AgNiO2 (P21/m) was studied in r²SCAN, where its volume per atom equals 11.8 Å^3/atom. Measurements on AgNiO2 (R-3m) find a volume of 11.45 Å³/atom (diffraction).
LuBiS3 (C2/m) was studied in r2SCAN+rVV10, where its volume per atom equals 25.2 Å^3/atom.
NaHf4GaPb2N2 (P63/mmc, no. 194) was studied in r²SCAN, where its volume per atom equals 18.3 Å^3/atom.
Within r2SCAN+U+rVV10, CoCrO4 (P622) is found to have a volume per atom of 22.4 Å^3/atom. Experimentally, CoCrO4 (Cmcm) has a volume of 11.92 Å³/atom (diffraction).